Computed values

r2SCAN+rVV10 run on Ga3AlN2P2 [Amm2], Pb replacing Al, 1 of 4 replaced finished: net spin magnetic moment per cell = 0.926 μ_B, largest local spin magnetic moment μ_spin = 0.184 μ_B
r2SCAN+rVV10 run on MnVSb2O8(010) [Cmmm], film 9.8 angstroms in thickness finished: net magnetization = 0.50 μ_B/atom
r2SCAN+rVV10 run on SnO [Pca21] finished: volume per atom = 19.0 Å³/atom; vs measured: SnO (P4/nmm): volume 17.46 Å³/atom (diffraction)
PBEsol run on SrIrIn2, (001) surface slab, thickness ≈ 8 Å, Ga substituted for the outermost In finished: average nearest-neighbor distance ⟨d_NN⟩ = 2.649 Å, thickness between the outermost atoms = 6.275 Å, nearest-neighbour separation between a substitutional atom and the host film = 2.439 Å
HSE06 run on CuHg2InS4 [Pmn2_1], Ni replacing Cu, 1 of 4 replaced (remark: doubtful: it includes the strain energy of another functional's geometry) finished: substitution energy = 0.02 eV
PET-OMAD-S (machine-learned potential) run on Mg2LaPd [Cmcm], Cd replacing Mg, 1 of 12 replaced finished: substitution energy = -0.42 eV
PBEsol run on CrCo7 [Fm-3m], Mo replacing Cr, 1 of 4 replaced (remark: doubtful) finished: substitution energy = 0.11 eV
LDA run on Y2NO [R-3m] finished: density of states within about 0.4 eV of the Fermi energy = 0.246 states/eV per atom
r2SCAN run on PdIn2 [C2/m], Sn replacing In (11-fold site), 1 of 24 replaced finished: density of states within about 0.4 eV of the Fermi energy = 0.352 states/eV per atom
PBEsol run on Mn3Pd12Sb [P4/mmm], neutral Mn vacancy (site 1 of 2), 32 atoms per supercell finished: density of states within about 0.4 eV of the Fermi energy = 0.881 states/eV per atom, spin polarization near E_F = 10.33 %, net spin magnetic moment per cell = 22.11 μ_B, largest local spin magnetic moment μ_spin = 3.951 μ_B
PBEsol+DMFT run on Ta2NiAl3 [R-3m], Ag replacing Ni, 1 of 4 replaced finished: largest long-lived d-shell local moment in the paramagnetic state = 0.050 μ_B, maximum instantaneous local moment of a d shell = 0.985 μ_B
r2SCAN+D3(BJ) run on Hf2TiSnTe6S2 [P2/m] finished: formation energy = -0.89 eV atom⁻¹
r2SCAN+SOC run on ZrIn2Ga(100) [I4/mmm], film 6.1 angstroms in thickness finished: work function Φ = 4.24 eV
r2SCAN run on NaCd4As3 [R-3m] finished: volume per atom = 24.6 Å³/atom; vs measured: volume 24.12 Å³/atom (200 K, diffraction)
PBEsol run on stannite-type Cu2HgSnTe4, vanadium replacing Cu, 1 of 8 replaced (remark: doubtful: the moment doesn't fit the electron count, so bands are partly filled on this k-mesh) finished: net spin magnetic moment per cell = 2.639 μ_B, largest local spin magnetic moment μ_spin = 2.195 μ_B
HISS run on MgSn4ZnO6 [Cm] finished: electron effective mass m* = 0.55 mₑ
r2SCAN run on NiTi2O5 [Cmcm], P replacing O (next to 1 Ni and 3 Ti), 1 of 30 replaced finished: theoretical widest DOS gap near the Fermi level E_F = 1.140 eV, theoretical electronic gap between occupied and empty levels = 1.140 eV
r2SCAN run on CoAuSn6 [R-3], Ag substituting for Au, 1 in 4 finished: density of states within about 0.4 eV of the Fermi energy = 0.483 states/eV per atom
HISS run on InBiO2(10-10) [R-3m], film 8.7 angstroms in thickness finished: work function Φ = 3.71 eV
LDA+U run on α-CuP2O4H4, Si replacing P, 12.5% Si substitution finished: net spin magnetic moment per cell = 3 μ_B, largest local spin magnetic moment μ_spin = 0.665 μ_B
rMS-RPBEl run on MgV2Se4(010) [C2/m], film 5.1 angstroms in thickness finished: net magnetization = 0.19 μ_B/atom
PET-OMat-S (machine-learned potential) run on Ti5Ni6Al [Immm] finished: volume per atom = 13.2 Å³/atom
r2SCAN run on Ag5Al3 [C2/m], neutral Ag vacancy (site 1 of 3), 24-atom cell finished: density of states within about 0.4 eV of the Fermi energy = 0.247 states/eV per atom
PBEsol+D3 run on tetradymite-type Sb2SeTe2 [R-3m], Ga substituting for Sb, 1 in 14 (remark: doubtful: it includes the strain energy of another functional's geometry) finished: substitution energy = -0.20 eV
PET-OMAD-S (machine-learned potential) run on MgLa3Pt2AuIn2 [Amm2] finished: formation energy = -0.91 eV atom⁻¹
PBEsol run on SnGe2Si2(100) [C2/m], 10.1 Å layer with hydrogen surface passivation finished: ionisation energy = 4.55 eV
HSE06 run on Pb2UCoO6 [Fm-3m] finished: net magnetization = 0.30 μ_B/atom
r2SCAN+SOC run on LaPtGe3(100) [I4mm], film 6.7 angstroms in thickness finished: theoretical bandgap energy = 0.00 eV
r2SCAN run on CaYSeS [R3m] finished: formation energy = -2.26 eV atom⁻¹
WC run on Sc3ZnAl3Si2(10-10) [P-62m], film 17.4 angstroms in thickness finished: density of states within about 0.2 eV of the Fermi energy = 0.482 states/eV per atom
PBEsol run on Ta3CrC4 [P4/mmm], Fe replacing Cr, 1 of 4 replaced finished: density of states within about 0.4 eV of the Fermi energy = 0.435 states/eV per atom, spin polarization near E_F = 6.91 %, net spin magnetic moment per cell = 7.405 μ_B, largest local spin magnetic moment μ_spin = 2.124 μ_B
HSEsol run on ZrNi2Sn [P6_3/mmc] finished: theoretical bandgap energy = 0.00 eV; vs measured: ZrNi2Sn (Heusler, Fm-3m): band gap 0 eV (a metal, no gap)